DFT results

- WRh2Al (space group P4/mmm), -1% biaxial strain in the (100) plane: vdW-DF-cx theoretical bandgap 0.0 eV
- Ru$_2$Co$_5$Ni (space group I4/mmm): PBEsol+DMFT max. long-lived d moment (PM state) 0.538 μ_B, instantaneous d-shell moment (maximum over sites) 1.573 μ_B, m*/m$_{band}$ 1.736
- Sc$_4$CoCu$_2$Ga (space group R$\bar{3}$m), (10$\bar{1}$0)-plane biaxial strain: -1.2%: DFT (r2SCAN) atomic volume 17 Å^3/atom
- Ni$_2$CoCuIn$_2$ (space group P3m1): DFT (r2SCAN) (remark: doubtful: it includes the strain energy of another functional's geometry) formation energy per atom 0.0 eV per atom
- bismuthinite (Bi2S3) (space group Pnma), +3% biaxial strain in the (100) plane: r2SCAN+rVV10 m$_e$* 0.45 mₑ; vs lab value: Bi2S3 (Pnma): electron mass = 0.76 m_e (polycrystal, 3.4e+19 carriers per cm³, 295 K)
- Ti$_3$TaC$_2$N$_2$ (space group R$\bar{3}$m), (10$\bar{1}$0)-plane biaxial strain: +2.25%: DFT (r2SCAN) average DOS within approximately ±0.2 eV of the Fermi level 0.351 states/eV per atom
- TiPt$_2$SSe$_5$ (space group P3m1): rev-vdW-DF2 formation energy per atom -0.6 eV per atom
- TiVMn$_2$S$_8$ (space group P$\bar{1}$), P$\bar{1}$ atomic arrangement with 33% mixed pairs: r2SCAN+rVV10 average DOS within approximately ±0.4 eV of the Fermi level 0.257 states/eV per atom, spin polarization near the Fermi level 67.75 %, largest single-site spin moment (m$_{max}$) 3.116 μ_B, configurational energy relative to the ordered P$\bar{1}$ structure containing 67% unlike pairs -4.363 meV/atom
- La$_2$Ni$_2$O$_7$ (space group Fd$\bar{3}$m): hybrid DFT (HSE06) atomic volume 12 Å^3/atom
- L10 NiFe (space group P4/mmm), +4.5% shear strain between [001] and [110]: EAM (force field) elastic strain energy 21.56 meV/atom, shear stress 14.71 GPa
- CoPtPd$_2$ (space group Pmm2): MACE-MPA-0 (machine-learned potential) (remark: without LO-TO splitting) maximum zone-center phonon frequency (no LO-TO splitting) 198 cm-1
- ordered GeSe$_{0.5}$Te$_{0.5}$, nanosheet: hybrid DFT (HSE06) conduction band minimum below the vacuum level 3.5 eV
- AuAl$_3$In$_2$Se$_8$ (space group P$\bar{4}$), fixed AgAl$_3$In$_2$Se$_8$ cell: evGW0@r2SCAN theoretical direct gap E$_g$,dir 1.819 eV, median optical transition energy 6.267 eV
- Ca$_2$YS$_3$ (space group P$\bar{3}$m1): hybrid DFT (HSE06) theoretical bandgap 0.0 eV
- Mo$_3$Au$_2$ (space group I4/mmm): DFT-PBEsol atomic volume 16 Å^3/atom
- carbon disulphide (CS$_2$) (space group Cmce): r2SCAN+D3(BJ) (remark: doubtful) m$_e$* 1.08 mₑ